According to HSE06@PBE, SnPt₂S₆ in P3̄1m, #162 has a theoretical E_g (direct) of 1.605 eV.

At the PBEsol level, SiO₂ in C2/c, #15 (-0.75% axial strain in the [100] direction) shows a theoretical E_g (direct) of 5.659 eV. Experimentally, unstrained SiO2 (P42/mnm) has an optical gap of 8.75 eV (single crystal, 290 K, optical absorption threshold).

At the PBEsol level, WMoO6 in Cmmm (at 10 GPa) shows a theoretical E_g (direct) of 0.273 eV.

At the HSEsol level, Ti₃GeO₈ in Cm, #8 shows a theoretical E_g (direct) of 4.190 eV.

At the r2SCAN level, TiSiO₄ in C2, #5 (+4.5% axial strain in the [001] direction) shows a theoretical E_g (direct) of 4.069 eV.

According to r2SCAN, Pb2HfZrO6 in P4/mmm (on the lattice of Pb2HfTiO6) has a theoretical E_g (direct) of 2.833 eV.

At the r2SCAN level, InGaAl2Se6 in Cm shows a theoretical E_g (direct) of 1.079 eV.

According to PBE0, Ta₂O₅ in C2/m, #12 (+2% (100) biaxial strain) has a theoretical E_g (direct) of 5.476 eV. When unstrained Ta2O5 (Amm2) is measured, the band gap is 4.0 eV (powder, diffuse reflectance).

At the GW (G0W0@PBEsol) level, Rb2Te in P63/mmc (at 6 GPa) shows a theoretical E_g (direct) of 3.538 eV.

At the r2SCAN level, RuFeTe₂Se₂ in P2/m, #10 (+0.5% (100) biaxial strain) (remark: doubtful) shows a theoretical E_g (direct) of 0.601 eV.

According to r2SCAN, 2H-WSSe in P6₃mc, #186 ([0001], [112̄0] shear strain component = +3.6%) has a theoretical E_g (direct) of 1.841 eV. Experimentally, WSSe (alloy, P63/mmc) has an optical gap of 1.77 eV (1 layer, micro-photoluminescence peak).

According to HSE06@PBE, Mg3Sb2 in Pn-3m has a theoretical E_g (direct) of 0.955 eV.

At the AM05 level, HfTiO₄ in Pmmn, #59 shows a theoretical E_g (direct) of 2.261 eV.

At the PBE0 level, InAlAsSb in R3m, #160 (-1.2% (0001) biaxial strain) shows a theoretical E_g (direct) of 1.134 eV.

At the HSEsol level, BP in P6₃/mmc, #194 shows a theoretical E_g (direct) of 0.494 eV. When BP (F-43m) is measured, the smallest direct gap is 4.25 eV (film, photo- and electroreflectance).

According to HSE06, NiPS₃ in C2/m, #12 (+0.5% (001) biaxial strain) has a theoretical E_g (direct) of 2.965 eV and a max. atomic spin moment m_s of 1.469 μ_B. When unstrained NiPS3 (monoclinic layered honeycomb, C2/m) is measured, the ordered moment is 1.05 μB (for Ni, quoted from earlier experiment). When unstrained NiPS3 (monoclinic, C2/m) is measured, the optical gap is 1.6 eV.

According to HSE06@PBE, CdHgSTe in P2, #3 has a theoretical E_g (direct) of 0.863 eV.

At the PBE level, wurtzite BeTe in P6₃mc, #186 (biaxially strained by -3.6% in the (0001) plane, cell otherwise fixed) shows a theoretical E_g (direct) of 2.940 eV. In experiments on unstrained BeTe (F-43m), the smallest direct gap is 4.1 eV (298 K).

At the GW (G0W0@PBE) level, Al4Se3S in P3m1 shows a theoretical E_g (direct) of 3.304 eV.

According to GW (G0W0@PBE), hexagonal La₂O₂S ([112̄0], [11̄00] shear strain component = +6.75%) has a theoretical E_g (direct) of 4.892 eV.

At the GW (G0W0@PBE) level, h-MgO (-2.4% (112̄0) biaxial strain) shows a theoretical E_g (direct) of 5.648 eV. In experiments on unstrained MgO (Fm-3m), the band gap is 7.7 eV (approximate).

According to r2SCAN, SnGe2N4 in P21/m (-1.5% biaxial strain in the (100) plane, other dimensions held) has a theoretical E_g (direct) of 1.835 eV.

According to r²SCAN+rVV10, PbSnSSe in Amm2 (-3% uniaxial strain along [100]) has a theoretical E_g (direct) of 0.915 eV.

According to AM05, CdS in P6₃mc, #186 (in the unit cell of CdSe) has a theoretical E_g (direct) of 0.923 eV. Measurements on unstrained CdS (P63mc) find a band gap of 2.4 eV (295 K).